HSE06 predicts that CaNiMnGe2 (space group #119) has a magnetization M of 0.81 Bohr magnetons per atom.
LDA predicts that AgCd2InS4 (space group #121) (remark: without LO-TO splitting) has a highest optical phonon frequency at Γ of 317 1/cm.
HSE06 predicts that ScCdGaAl (space group #47) (keeping the ScZnGaAl lattice) (remark: without LO-TO splitting) has a highest optical phonon frequency at Γ of 330 1/cm.
r2SCAN predicts that HgTl2PbCl4 (space group #12) has an a of 13.55 Å, a b lattice parameter of 4.372 Å, a c of 9.004 Å, a crystallographic density D_x of 6.395 g/cm³, a nearest-neighbor distance averaged over all atoms of 3.008 Å and a lattice angle β of the conventional cell of 111.0 °.
optB88-vdW predicts that Rb2NaAgTiSe4 (space group #21) has a reciprocal of the direction-averaged inverse hole effective mass of 0.903 m_0.
PBEsol gives GdCuO2 (space group #194) a reciprocal of the direction-averaged inverse hole effective mass of 1.250 m_0, a modulus of rigidity (Hill average) of 31.28 GPa, an E_Hill of 86.50 GPa, a C11 of 178.8 GPa, a C12 of 70.25 GPa and a C13 of 93.21 GPa.
MVS gives Hf3GeSn2 (space group #156) an electronic density of states near the Fermi level (within about 0.2 eV) of 0.556 states/eV per atom.
PET-OMat-S (machine-learned potential) gives CoPtNi (space group #44) (remark: without LO-TO splitting) a highest optical phonon frequency at Γ of 220 1/cm.
r²SCAN+D3(BJ)-ATM predicts that CsAuF6 (space group R-3) has a V/N of 17.4 Å3/atom.
r2SCAN gives Ni5AlAs (space group #123) a basal-plane resistivity due to electron-phonon scattering at 300 K of 13.80 micro-ohm cm, a phonon contribution to the c-axis resistivity at 300 K of 9.033 micro-ohm cm, an EPC constant λ of 0.074 and an electron MFP at 300 K of 29.60 nm.
PBEsol predicts that Co2NiGe2 (space group #160) (+1.6% [11-20] uniaxial strain) (remark: without LO-TO splitting) has a highest optical phonon frequency at Γ of 278 1/cm.
SevenNet-0 (machine-learned potential) predicts that Sr4Br3Cl5 (space group #6) has a V/N of 33.6 Å3/atom.
HSE06 gives LuBi2O4Cl (space group #123) a calculated E_g^dir of 2.836 eV.
PBEsol gives Mg4HgSeTe4 (space group #82) an electron band mass of 0.15 m_0.
PBEsol gives Cd2SnSiP4 (space group I-42m) (on the lattice of Cd2SnSiAs4) (remark: without LO-TO splitting) a highest optical phonon frequency at Γ of 396 1/cm.
SOGGA11 predicts that MgIr2Sn2 (space group P-3m1) has a formation energy of -0.46 eV atom⁻¹.
PBEsol predicts that PtCu2Al (space group #10) has an electronic density of states near the Fermi level (within about 0.2 eV) of 0.334 states/eV per atom, an average v_F of 6.593 10⁵ m/s, a modulus of rigidity (Hill average) of 65.35 GPa, an E_Hill of 175.1 GPa, a Drude ħω_p (rms average over x, y and z) of 6.170 eV and an orientationally averaged ρλ figure of merit of 10.71 10⁻¹⁶ Ω m².
HSE06+BSE predicts that SrPbF6 (space group #148) has a lowest direct exciton binding energy of 3.292 eV, an energy of the first bright exciton of 3.408 eV and a refractive index n at 589 nm with electron-hole interaction of 1.550.
LDA gives K5H4F (space group #12) a calculated E_g^dir of 3.427 eV.
r2SCAN predicts that CdIn5 (space group P4/mmm) has a lowest optical phonon frequency at Γ (imaginary shown as negative) of 21.17 1/cm.
PBEsol gives TlHGeF6 (space group P1) a crystallographic density D_x of 4.604 g/cm³, a nearest-neighbor distance averaged over all atoms of 1.670 Å and a ⟨d_NN⟩ (Ge site, 6-fold coordination) of 1.837 Å.
HSE06 gives α-NiS (space group #194) an electronic density of states near the Fermi level (within about 0.2 eV) of 0.487 states/eV per atom.
r2SCAN predicts that V4ZnC2P (space group #187) (keeping the V4AlC2P lattice) has a nearest-neighbor distance averaged over all atoms of 2.157 Å and a ⟨d_NN⟩ (Zn site, 12-fold coordination) of 2.864 Å.
HSE06+D3(BJ) gives SbN (space group #12) a V/N of 29.4 Å3/atom.
r2SCAN predicts that Zn2SnGeAs4 (space group I-4) has a lowest optical phonon frequency at Γ (imaginary shown as negative) of 69.86 1/cm.
PBEsol+DMFT gives LaRu2Ga3 (space group P6/mmm) a maximum long-time d-shell magnetic moment in the paramagnetic phase of 0.225 μB, a highest instantaneous on-site magnetic moment of the d electrons of 1.499 μB and a QP mass enhancement of 1.210.
r2SCAN predicts that YLi5F8 (space group I-4m2) (on the lattice of LaLi5F8) (remark: without LO-TO splitting) has a highest optical phonon frequency at Γ of 504 1/cm.
HSE06 gives AlSe (space group #225) (keeping the InSe lattice) a calculated E_gap of 0.00 eV.
PBEsol gives Na3WO3F3 (space group #146) (+2.4% [0001] uniaxial strain) a static relative permittivity of 6.5.
r2SCAN predicts that Ag2Te (space group #19) has a V/N of 23.3 Å3/atom. In the lab, Ag2Te (P21/c) shows a volume of 22.56 Å³/atom (297 K, diffraction).
vdW-DF-cx predicts that Na4BaAs2 (space group #166) has a θ_D^el of 251.5 K.
r2SCAN gives Au2Te2Se (space group #12) a V/N of 23.8 Å3/atom.